First-principles data

Crystal & Space group & System & Method & Result & experiment \\
\hline
Ga4P2AsSb & P-42m & in the In4P2AsSb lattice & HSE & calculated band gap 0.00 eV & - \\
Ga2PSb & P-4m2 & biaxially strained by +1% in the (001) plane & GGA-PBEsol & volume 24.3 Å³/atom & - \\
InS (indium monosulfide) & - & two-dimensional structure, in the InSe lattice & PBE+D3(BJ) & ionization energy 6.31 eV & - \\
ScSbSeTe2 & R3m & - & LDA & elastic constant C44 33.89 GPa; Poisson's ratio (Hill average) 0.238; longitudinal speed of sound in a polycrystal 3.740 km/s; transverse speed of sound in a polycrystal 2.192 km/s; elastic Debye temperature 240.1 K & - \\
w-BN & P63mc & - & r²SCAN & calculated band gap 5.73 eV & BN (hexagonal, P63/mmc): band gap 5.95 eV \\
Fe6PtAg & P4/mmm & - & EAM (force field) & shear modulus (Hill average) 28.79 GPa; Young's modulus (Hill average) 80.22 GPa; elastic constant C11 161.8 GPa; elastic constant C12 103.4 GPa; elastic constant C13 125.2 GPa; elastic constant C33 123.2 GPa & - \\
Ti3NiSi4 & Pm & biaxially strained by +2.25% in the (001) plane & GGA-PBEsol & lattice constant a 5.051 Å; lattice constant b 3.958 Å; lattice constant c 5.728 Å; density 4.720 g/cm³; mean distance to the nearest neighbour 2.451 Å; shortest distance from Ni to its first shell of neighbours 2.303 Å & - \\
SbNbC2 & - & sheet, +1.2% uniaxial strain in its plane, at right angles to a shortest lattice vector & GGA-PBEsol & mean distance to the nearest neighbour 2.089 Å; height between the outermost atoms 3.636 Å; shortest distance from Nb to its first shell of neighbours 2.020 Å; longest distance from Nb to its first shell of neighbours 2.102 Å; transverse strain in the plane -0.447 % & - \\
KMnSe2 & C2/c & - & GGA-PBEsol & density of states within about 0.2 eV of the Fermi level 0.551 states/eV per atom; largest spin moment on one atom 2.814 μB & - \\
Ta2O5 (tantalum pentoxide) & Cmmm & under uniaxial strain of +4.5% in the [100] direction & HSE06@PBE & calculated smallest direct gap 4.391 eV & unstrained Ta2O5 (Amm2): band gap 4.0 eV (powder, diffuse reflectance) \\
RuNiAl2 & P21 & - & SevenNet-l3i5 (machine-learned potential) & volume 13.3 Å³/atom & - \\
γ-copper(I) bromide & F-43m & under uniaxial strain of +1% in the [111] direction & PBE+D3(BJ) & volume 22.8 Å³/atom & unstrained CuBr (F-43m): volume 23.09 Å³/atom (diffraction) \\
LaNi3 & R-3m & +1% biaxial strain in (0001), no Poisson relaxation & GGA-PBEsol & calculated band gap 0.00 eV & - \\
WMoSe4 & - & sheet, +1.5% uniaxial strain in its plane, at right angles to a shortest lattice vector & GGA-PBE & calculated smallest direct gap 1.519 eV & - \\
LaBiAl2O6 & P4/mmm & - & RPBE & volume 11.2 Å³/atom & - \\
NaInF4 & R-3m & - & PET-MAD-S 1.6 (machine-learned potential) & volume 12.7 Å³/atom & - \\